## alpha-dimagnesium tricarbide
r²SCAN results
cell volume per atom: 12.5 Å^3/atom

## V4GaC2 [Cmcm]
r²SCAN results
cell volume per atom: 11.2 Å^3/atom

## NiVTe₂ [P3̄m1, no. 164]
r²SCAN results
cell volume per atom: 21.2 Å^3/atom

## MgCd3Se4 [P-43m]
r²SCAN+rVV10 results
cell volume per atom: 27.8 Å^3/atom

## CaMgPb [Pnma, no. 62]
r²SCAN results
cell volume per atom: 27.8 Å^3/atom

## chalcopyrite zinc tin diarsenide
r²SCAN results
cell volume per atom: 25.3 Å^3/atom
expt.: volume 25.04 Å³/atom (diffraction)

## NaFe2As2 [I4/mmm]
r²SCAN results
cell volume per atom: 19.4 Å^3/atom

## VNi₂₇Si₂₆ [Pm3̄m, no. 221], no spin
r²SCAN results
cell volume per atom: 11.0 Å^3/atom

## Na3Fe5O9 [C2/c]
r²SCAN+U results
cell volume per atom: 12.6 Å^3/atom
expt.: volume 12.59 Å³/atom (diffraction)

## Bi2GaO5 [Cc]
HSE results
cell volume per atom: 15.3 Å^3/atom

## MnNi₇ [Fm3̄m, no. 225]
r²SCAN+rVV10 results
cell volume per atom: 10.7 Å^3/atom

## Ag₄Ga₃Sb(SO₄)₈ [Cm, no. 8], no spin
r²SCANh results
cell volume per atom: 12.9 Å^3/atom